Computed values

Compound  Space group  Case  Method  Remark  Formation energy per atom [eV per atom]  measured
CoIrNiPtCu6  Pm  1 + 1 superlattice  DFT-r2SCAN  doubtful: it includes the strain energy of another functional's geometry  0.00  -
CoCuNiSi₃  R3m, rhombohedral  -  MS2  doubtful: it includes the strain energy of another functional's geometry  -0.11  -
Zr₂SiGe  Pmc2₁, orthorhombic  m/n superlattice, m = 1, n = 1  SCAN  doubtful: it includes the strain energy of another functional's geometry  -0.93  -
L12 Pt₃Ag  Pm3̄m, cubic  -  DFT-PBEsol  -  0.03  -
V6MoFe  Pm-3  -  DFT (LDA)  doubtful: it includes the strain energy of another functional's geometry  -0.05  -
Ti2Ni3  I4/mmm  -  DFT-HSE06  -  -0.40  -
Nb₂CoIrNi₈  P4̄m2, tetragonal  m/n superlattice, m = 1, n = 1  DFT-r2SCAN  -  -0.23  -
Ag5Sn  Cmmm  -  DFT-PBEsol  -  -0.02  -
SrH₂S₂  -  two-dimensional (2D) nanosheet  DFT (LDA)  -  -0.99  -
Ta₂V  P4/mmm, tetragonal  -  DFT-r2SCAN  -  0.03  -
Cu4SnGeS2Te4  Pmn21  2 + 2 superlattice  DFT (LDA)  doubtful: it includes the strain energy of another functional's geometry  -0.16  -
Y2Si3Ge3  Amm2  1 + 1 superlattice  AM05  doubtful: it includes the strain energy of another functional's geometry  -0.46  -
Ti₂Cu₃  P4/nmm, tetragonal  -  DFT (LDA)  doubtful: it includes the strain energy of another functional's geometry  -0.12  formation enthalpy -46.8 kJ/mol (calorimetry)
HfNb₂  Cmcm, orthorhombic  -  DFT-PBEsol  -  0.05  -
Sc₂AlGaN₄  Pm, monoclinic  m/n superlattice, m = 2, n = 2  DFT-HSE06  doubtful: it includes the strain energy of another functional's geometry  -1.40  -
Ni₃HgAl₂  P4/mmm, tetragonal  -  DFT-r2SCAN  -  -0.39  -
HfNiGe  P6̄m2, hexagonal  -  RPA@PBEsol  doubtful: it includes the strain energy of another functional's geometry  -0.64  -
HfZrB₄  P6/mmm, hexagonal  m/n superlattice, m = 1, n = 1  PET-OMat-S (machine-learned potential)  -  -1.00  -
MnP-type ZrTe  Pnma, orthorhombic  -  AM05  doubtful: it includes the strain energy of another functional's geometry  -0.92  -
VSnO₄  P4̄2₁m, tetragonal  m/n superlattice, m = 2, n = 2  DFT-r2SCAN  -  -2.22  -
HfZrAl  C2/m, monoclinic  m/n superlattice, m = 2, n = 2  DFT-PBEsol  -  -0.28  -
Pt2In3  P-3m1  -  LAK  doubtful: it includes the strain energy of another functional's geometry  -0.61  -
In₃AsSb₂  F222, orthorhombic  -  DFT-r2SCAN  -  -0.02  -
LuScMn2Ru2Si2Ge2  P2  2 + 2 superlattice  optPBE-vdW  doubtful: it includes the strain energy of another functional's geometry  -0.55  -